## CuAu-ordered Al0.5Ga0.5N in P-4m2, no. 115
SevenNet-l3i5 (machine-learned potential) results
volume per atom: 11 Å3/atom

## L12 yttrium trialuminide in Pm-3m, no. 221
PBEsol results
electronic DOS in a window of about ±0.2 eV centered on the Fermi energy: 0.315 states/eV per atom
mean Fermi speed: 7.795 10⁵ m/s
polycrystalline shear modulus in the Voigt-Reuss-Hill approximation: 65.58 GPa
Young's modulus (Voigt–Reuss–Hill average): 155.0 GPa
elastic stiffness c11: 165.0 GPa
elastic stiffness c12: 39.37 GPa

## Ga-Al compound GaAl2 in P-3m1, no. 164
PBEsol results
volume per atom: 17 Å3/atom

## cobalt iridium nickel silicide CoIr2NiSi4 in Pm, no. 6, (001) in-plane biaxial strain of -0.5%
PBEsol results
electronic DOS in a window of about ±0.2 eV centered on the Fermi energy: 0.299 states/eV per atom

## cubic Laves phase YIr2, under biaxial strain of -1.5% in the (001) plane, other dimensions fixed
PBE results
electronic DOS in a window of about ±0.2 eV centered on the Fermi energy: 0.579 states/eV per atom

## cadmium tin oxide CdSnO2 in P4mm, no. 99
vdW-DF-cx results
remark: doubtful: it relaxed to a cell whose proportions differ from the given one's by over 8%
volume per atom: 17 Å3/atom

## ordered HgS0.5Te0.5 in P-4m2, no. 115, uniaxial strain ∥ [001]: +1.5%
PBE+D4+SOC results
strain energy: 0.431 meV/atom
stress along the uniaxial loading direction (positive for tension): 0.323 GPa

## La-Pb compound La3Pb in Pm-3m, no. 221
r²SCAN+SOC results
electronic DOS in a window of about ±0.2 eV centered on the Fermi energy: 1.353 states/eV per atom

## ordered Hf0.25Ti0.25Zr0.5O2 in P-1, no. 2
HSE06 results
calculated band gap Eg: 4.0 eV

## ordered In0.75Ga0.25S, isolated sheet, biaxially strained in plane by -1%
r2SCAN results
harmonic average of the effective mass of holes over crystal directions: 3.021 mₑ

## Mn-Fe-Ni compound MnFeNi in I4mm, no. 107, uniaxial strain ∥ [001]: +1.5%
PBEsol results
remark: not the ground state
net magnetization: 1.3 μB per atom

## β-Li2SO4 in P21/c, -2% uniaxial strain along [010]
PBE results
volume per atom: 12 Å3/atom
expt.: unstrained Li2SO4 (P21/c): volume = 11.70 Å³/atom (diffraction)

## RuGa in Pnma
PBE results
electronic DOS in a window of about ±0.2 eV centered on the Fermi energy: 1.157 states/eV per atom

## SiO2 (silica) in P6_222, no. 180, (10-10) in-plane biaxial strain of -2.4%
PET-OMat-S (machine-learned potential) results
strain energy: 10.54 meV/atom
average of the two in-plane principal stresses (tension taken as positive): -4.966 GPa

## Fe-Co-Ni compound FeCoNi2 in Cmmm, no. 65
rSCAN results
remark: doubtful: it includes the strain energy of another functional's geometry
formation energy: -0.1 eV/atom

## bcc titanium
RPBE results
remark: doubtful: the cell is unstable against strain in DFT
elastic stiffness c11: 86.54 GPa
elastic stiffness c12: 111.6 GPa
elastic stiffness c44: 44.01 GPa

## ordered Ba0.5Sr0.5TiO3 in Amm2, no. 38
vdW-DF-C09 results
remark: doubtful: it includes the strain energy of another functional's geometry
energy per atom referenced to the Imm2 atomic arrangement: -6.441 meV/atom

## ε-FeSi in P213, -2% uniaxial strain along [001]
PBE results
lowest zone-centre optic mode frequency (negative when imaginary): 206.8 cm^-1

## magnesium zinc oxide Mg3Zn4O7 in Cm, no. 8, Cm atomic arrangement with 43% mixed pairs
LAK results
remark: doubtful: it includes the strain energy of another functional's geometry
energy difference ΔE with respect to the Cm arrangement having 48% dissimilar-atom pairs: 0.671 meV/atom

## zinc thallium gallium oxide ZnTlGaO4 in R3m, no. 160, under an applied pressure of 3 GPa
WC results
CBM effective mass: 0.13 mₑ

## orthorhombic praseodymium chromite
PBE+U results
formation energy: -3.1 eV/atom

## lithium silver manganese fluoride Li2Ag3MnF8 in P1, no. 1
r2SCAN results
net magnetization: 0.3 μB per atom

## simple cubic silicon, (111) in-plane biaxial strain of -2%
LDA results
volume per atom: 16 Å3/atom
expt.: unstrained Si (Fd-3m): volume = 20.02 Å³/atom (298 K, diffraction)

## ordered Ga0.5Al0.5P in Pmm2, no. 25
PBE results
remark: doubtful: it includes the strain energy of another functional's geometry
energy difference ΔE with respect to the Pm arrangement having 44% dissimilar-atom pairs: 0.609 meV/atom